Transverse speed of sound: calculated and measured

wurtzite BeO (P63mc): calculated: PBEsol 7.149 km/s; LDA 7.23 km/s; r²SCAN 7.385 km/s | expt.: 7.411 km/s (wurtzite, 298 K, Hill average of single-crystal elastic constants, ultrasonic pulse); 7.3 km/s; 7.03 km/s (ceramic, sample density 2.84 g/cm3, not fully dense)
C16 Zr2Ni (I4/mcm): calculated: PBE 1.65 km/s; PBEsol 1.79 km/s; r²SCAN 1.56 km/s | expt.: 1.801 km/s (tetragonal CuAl2-type, 300 K, ultrasonic sound velocity)
ilmenite-type MnGeO3: calculated: r2SCAN+U 3.54 km/s | expt.: 3.61 km/s (ilmenite structure, polycrystal)
alpha-quartz SiO2: calculated: PBEsol 3.914 km/s; CHGNet 0.3.0 (machine-learned potential) 3.973 km/s; PBE 4.128 km/s | expt.: 4.09 km/s (295 K, Voigt-Reuss-Hill average of measured elastic constants); 4.05 km/s (from the elastic constants, on a single crystal)
chalcopyrite CuGaTe2 (I-42d): calculated: PBEsol 2.102 km/s; WC 2.093 km/s; r²SCAN 2.179 km/s | expt.: 2.072 km/s
B1 BaO: calculated: r²SCAN 2.5 km/s; PBE 2.452 km/s; HSE06 2.499 km/s | expt.: 2.473 km/s (rock salt, 280 K, adiabatic, Hill average of single-crystal constants, ultrasonic pulse); 2.43 km/s (rock salt, 298 K, adiabatic, Hill average of single-crystal constants, ultrasonic pulse); 2.476 km/s (rock salt, 296 K, adiabatic, Hill average of single-crystal constants, ultrasonic pulse); 2.436 km/s (rock salt, single crystal, 298 K, Hill average from single-crystal constants, ultrasonic pulse)
normal spinel Mg2SnO4: calculated: r²SCAN 3.87 km/s; PBEsol 3.703 km/s; HSE06 3.926 km/s | expt.: 3.91 km/s (spinel, polycrystal)
UO2 (Fm-3m): calculated: r2SCAN+U 2.82 km/s | expt.: 2.77 km/s (polycrystal, acoustic microscopy); 2841.8 m/s, or 2.8418 km/s; 2.757 km/s (fluorite, 296 K, Hill average of measured single-crystal constants, ultrasonic pulse)
alpha-quartz SiO2: calculated: PBE 4.12 km/s; r²SCAN 4.066 km/s; PBEsol 3.561 km/s | expt.: 4.09 km/s (295 K, Voigt-Reuss-Hill average of measured elastic constants); 3850 m/s, or 3.85 km/s (quartz, single crystal, 0° Y-cut thickness shear, constant field); 4.05 km/s (from the elastic constants, on a single crystal)
hcp Cd (P63/mmc): calculated: LDA 1.7 km/s; CHGNet 0.3.0 (machine-learned potential) 0.711 km/s; PBE 0.867 km/s | expt.: 1.5 km/s (polycrystal, 293 K)
Na (Im-3m): calculated: PBEsol 1.66 km/s; PBE 1.64 km/s; LDA 1.66 km/s | expt.: 1620 m/s, or 1.62 km/s (at 12 MHz)
neodymium gallium garnet (Nd3Ga5O12): calculated: r²SCAN 3.57 km/s | expt.: 3.554 km/s (garnet, 293 K, Hill average of single-crystal elastic constants, ultrasonic pulse)
BaSO4 (Pnma): calculated: r²SCAN 2.13 km/s | expt.: 2.22 km/s (barite, isotropic polycrystal average); 2.3 km/s (barite); 2.26 km/s (from the shear modulus and density); 2.258 km/s (295 K, Voigt-Reuss-Hill average of measured elastic constants)
Fe (Im-3m): calculated: LDA 3.625 km/s; PBE 2.933 km/s; PBEsol 3.399 km/s | expt.: 3200 m/s, or 3.2 km/s; 3.24 km/s (polycrystal, 295 K)
cubic UN: calculated: MACE-MPA-0 (machine-learned potential) 2.22 km/s; PBEsol 2.16 km/s; LDA 2.087 km/s | expt.: 2.75 km/s (polycrystal, ultrasonic pulse-echo)
wollastonite (CaSiO3) (P-1): calculated: r²SCAN 4.18 km/s | expt.: 4.26 km/s (wollastonite)